{"formula": "cubic TiFeNiAl", "sg": "F-43m, #216", "case": "+3% biaxial strain in the (001) plane", "xc": "DFT (r2SCAN)", "lowest Γ-point phonon frequency excluding acoustic modes (imaginary reported as negative) [1/cm]": 197.2}
{"formula": "rhombohedral potassium niobate", "case": "+1.5% uniaxial strain along [1-100], other dimensions held", "xc": "vdW-DF2", "calculated bandgap energy [eV]": 2.34}
{"formula": "monoclinic Pb2Sn2HgS5", "sg": "Cm, #8", "case": "-0.75% biaxial strain in the (010) plane", "xc": "hybrid DFT (HSE06)", "calculated bandgap energy [eV]": 0.94}
{"formula": "orthorhombic Ta2Mo3W", "sg": "Cmmm, #65", "xc": "PET-OMat-S (machine-learned potential)", "volume per atom [Å³/atom]": 16.5}
{"formula": "tetragonal CoPt2Ni2", "sg": "I4mm, #107", "xc": "DFT-PBEsol", "remark": "without LO-TO splitting", "maximum zone-center phonon frequency (no LO-TO splitting) [1/cm]": 259}
{"formula": "tetragonal mercury telluride (HgTe)", "sg": "P42/mnm, #136", "case": "+0.5% biaxial strain in the (001) plane", "xc": "SevenNet-0 (machine-learned potential)", "volume per atom [Å³/atom]": 39.2, "experiment": "unstrained HgTe (F-43m): volume 33.50 Å³/atom (diffraction)"}
{"formula": "rhombohedral La2PdTe", "sg": "R-3m, #166", "xc": "PET-OMat-S (machine-learned potential)", "remark": "without LO-TO splitting", "maximum zone-center phonon frequency (no LO-TO splitting) [1/cm]": 123}
{"formula": "orthorhombic Ba2Au3Ge", "sg": "Pmm2, #25", "xc": "DFT-PBEsol", "remark": "without LO-TO splitting", "maximum zone-center phonon frequency (no LO-TO splitting) [1/cm]": 198}